Simulation summary

When VO2 (Cmcm) is calculated with DFT-r2SCAN, the lattice parameter a is 5.573 Å and the lattice parameter b is 8.232 Å.
When BiAs5S2Te7 (Cm) is calculated with rVV10, the volumetric mass density is 5.871 g/cm3, the average distance from each atom to its closest neighbor is 2.769 Å, the lattice parameter a is 21.52 Å, the lattice parameter b is 4.126 Å, the unit-cell edge length c is 10.07 Å and the β (conventional cell) is 102.7 degrees.
We ran PET-MAD-S 1.6+D3(BJ) (machine-learned potential) on C₇H₃F₂As (#11) (remark: doubtful: it relaxed to a cell whose proportions differ from the given one's by over 8%) and found that its formation energy is -0.1 eV atom⁻¹.
When SeO₂ (selenium(IV) oxide) (#225) is calculated with optB88-vdW, the GH is 52.28 GPa, the Young's modulus (Voigt–Reuss–Hill average) is 141.4 GPa, the E − E(P1) is 332.7 meV atom⁻¹, the Poisson's ratio from the Hill-averaged bulk and shear moduli is 0.352 and the longitudinal sound velocity vl (polycrystalline) is 6.592 km s⁻¹.
We ran vdW-DF3-opt1 on W2Re2S7Te (Pm) and found that its D(E) averaged from about 0.4 eV below to about 0.4 eV above EF is 0.463 states/eV per atom.
We ran MACE-MPA-0 (machine-learned potential) on Mn₃FePt₂ (#123) and found that its second-order elastic constant C44 is 122.5 GPa, its Poisson's ratio from the Hill-averaged bulk and shear moduli is 0.321, its longitudinal sound velocity vl (polycrystalline) is 4.646 km s⁻¹, its polycrystalline transverse sound velocity is 2.386 km s⁻¹ and its θD from the mean sound velocity is 331.1 K.
When wurtzite gallium(III) phosphide (under 6 GPa) is calculated with DFT-PBEsol, the CBM effective mass is 0.31 m_0. When GaP (F-43m) is measured, the electron mass is 0.25 m_e (n-type, cyclotron mass, B along [100], pulsed-field cyclotron resonance).
When Ca₂NiAu₃Ga₄ (#115) (under biaxial strain of +1.2% in the (100) plane) is calculated with DFT-PBEsol, the volume is 19 Å^3/atom.
We ran DFT-r2SCAN on TiV₃Sn₂Ge₂ (#156) (remark: doubtful) and found that its magnetic moment per atom is 0.0 μB per atom.
We ran DFT-PBEsol on Mn₂PbAl (#123) (remark: doubtful: the cells may differ in a second way, such as a distortion that only some of them made, so their differences needn't come from the stated change) and found that its formation energy is 0.3 eV atom⁻¹.
We ran DFT-HSE06 on PbBi₂O₆ (#162) and found that its calculated lowest direct band-gap energy E_dir is 2.009 eV and its harmonic average of the effective mass of holes over crystal directions is 0.592 m_0.
We ran DFT-PBEsol on infinite-layer SrCuO₂ (uniaxial strain ε = +1.5% along [001]) and found that its calculated VBM–CBM gap is 0.0 eV. Experiment gives SrCuO2 (Cmcm) an optical gap of 1.42 eV (roughly, for light polarised along the Cu–O chains, at 300 K, by optical absorption and photoreflectance, on a single crystal).
We ran HSE06+D3 on CH₅NSe₂ (#7) (under 4 GPa) and found that its calculated lowest direct band-gap energy E_dir is 1.657 eV.
When Zr₂NbSi₂ (#127) (uniaxial strain ε = -1.2% along [110]) is calculated with MACE-MPA-0 (machine-learned potential), the E_strain is 1.977 meV atom⁻¹ and the uniaxial stress σ (positive in tension) is -2.981 GPa.
When La₅AgS₈ (#82) (under biaxial strain of +1.6% in the (100) plane, other dimensions fixed) is calculated with DFT-HSE06, the average distance from each atom to its closest neighbor is 2.868 Å, the shortest center-to-vertex distance in the La coordination polyhedron is 2.877 Å and the longest La bond length in the first coordination shell is 3.281 Å.
We ran DFT-r2SCAN on Mg2Cd5Te7 (R3m) and found that its CBM effective mass is 0.12 m_0.
We ran DFT-r2SCAN on LaAsO₄ (lanthanum arsenate) (#141) and found that its volume is 15 Å^3/atom.
When ZrTi₂Pt₂NiGe₃ (#44) is calculated with DFT-HSE06, the volumetric mass density is 9.174 g/cm3 and the average distance from each atom to its closest neighbor is 2.496 Å.
When UIr3B2 (P6/mmm) (+1.5% uniaxial strain along [0001]) is calculated with PBEsol+SOC, the D(E) averaged from about 0.2 eV below to about 0.2 eV above EF is 0.991 states/eV per atom, the largest atomic spin magnetic moment is 1.529 Bohr magnetons and the magnitude of the largest atomic orbital magnetic moment is 1.551 Bohr magnetons.
When La₄PtO₈ (#65) (lattice parameters set to La₄NiO₈ values) is calculated with DFT-PBEsol, the CBM effective mass is 0.55 m_0.
We ran DFT-HSE06 on FeCo6Ga3 (P21/m) (-3% uniaxial strain along [100]) and found that its magnetic moment per atom is 1.2 μB per atom.
We ran DFT-PBEsol on BaIn (#63) and found that its volumetric mass density is 5.538 g/cm3, its average distance from each atom to its closest neighbor is 3.332 Å, its lattice parameter a is 4.286 Å, its lattice parameter b is 13.72 Å, its unit-cell edge length c is 5.142 Å and its smallest separation between any indium atom and another atom is 3.122 Å.
When Pb₃STe₂ (#156) is calculated with GW (G0W0@PBE), the calculated lowest direct band-gap energy E_dir is 1.120 eV.
When C₁₆H₈Se₃ (#19) (lattice parameters set to C₁₆H₈S₃ values) is calculated with HSE06+D3(BJ), the calculated VBM–CBM gap is 3.2 eV.
When C5BCl2MnO5 (Fdd2) is calculated with r2SCAN+D3(BJ), the calculated VBM–CBM gap is 4.1 eV.
When In₂Se₃S₂ (#8) is calculated with DFT-PBEsol, the GH is 16.65 GPa, the Young's modulus (Voigt–Reuss–Hill average) is 40.55 GPa, the Poisson's ratio from the Hill-averaged bulk and shear moduli is 0.218, the longitudinal sound velocity vl (polycrystalline) is 3.039 km s⁻¹ and the polycrystalline transverse sound velocity is 1.826 km s⁻¹.
We ran DFT-r2SCAN on LuAgSi (#189) and found that its volume is 19 Å^3/atom.
We ran DFT-r2SCAN on WRh₃ (#194) and found that its B0 is 313 GPa.
When La4AsTe3 (Cmmm) is calculated with DFT-HSE06, the D(E) averaged from about 0.2 eV below to about 0.2 eV above EF is 0.425 states/eV per atom.
When MnFe₃ (#123) is calculated with DFT (LDA), the D(E) averaged from about 0.4 eV below to about 0.4 eV above EF is 1.267 states/eV per atom, the spin polarisation in the vicinity of the Fermi level is 34.81 % and the largest atomic spin magnetic moment is 2.172 Bohr magnetons.
We ran DFT-r2SCAN on Y₅Ti₃Sb₈ (#166) and found that its formation energy is -1.0 eV atom⁻¹.
We ran DFT-PBEsol on SrVS₃ (#36) and found that its D(E) averaged from about 0.2 eV below to about 0.2 eV above EF is 0.539 states/eV per atom, its spin polarisation in the vicinity of the Fermi level is 75.44 % and its largest atomic spin magnetic moment is 0.552 Bohr magnetons.